Task: estimate the r²SCAN result for Y5RhAu9 (Cm, monoclinic).
Answer: volume 20.6 Å³/atom

Q: What does HSEsol give for WO3 (Aea2, orthorhombic)?
A: The volume is 13.7 Å³/atom.
In the lab, WO3 (P21/c) shows a volume of 13.22 Å³/atom (diffraction).

Q: What does GGA-PBEsol give for Tb3PS2 (Immm)?
A: The volume is 21.2 Å³/atom.

Q: What does r²SCAN+rVV10 give for Li2MgSe2 (R3m, rhombohedral)?
A: The volume is 20.1 Å³/atom.

Q: What does r²SCAN give for CaY4ReIr2AlH24 (R3m, rhombohedral)?
A: The volume is 10.1 Å³/atom.

Task: estimate the r²SCAN+rVV10 result for InGa2N3 (Cmc2_1, orthorhombic).
Answer: volume 12.5 Å³/atom

Q: What does r²SCAN give for pyrite-type AuSb2?
A: The volume is 25.4 Å³/atom.
In the lab, it shows a volume of 24.60 Å³/atom (diffraction).

Q: What does HSE give for In3Ga3TeSe5Cl6 (P1)?
A: The volume is 31.7 Å³/atom.

Task: estimate the r²SCAN result for ScNb4C4H (I4/m, tetragonal).
Answer: volume 11.5 Å³/atom

Q: What does r²SCAN give for BaCa2Cd6P6 (P-31m, trigonal)?
A: The volume is 23.6 Å³/atom.

Task: estimate the r²SCAN result for Zr3SnO (Cmcm, orthorhombic).
Answer: volume 18.2 Å³/atom

Q: What does HSE give for PbZnO2 (Ima2, orthorhombic)?
A: The volume is 15.7 Å³/atom.

Task: estimate the r²SCAN result for Ba2Bi2O (Pccm).
Answer: volume 38.3 Å³/atom

Task: estimate the r²SCAN+rVV10 result for Rb2SnCl2F2 (Pnma, orthorhombic).
Answer: volume 26.9 Å³/atom

Q: What does r²SCAN give for HfGeI6 (R3)?
A: The volume is 41.2 Å³/atom.

Task: estimate the r²SCAN+U result for Na2Ti3O7 (P21/m).
Answer: volume 12.1 Å³/atom
When Na2Ti3O7 (P21/m) is measured, the volume is 12.16 Å³/atom (diffraction).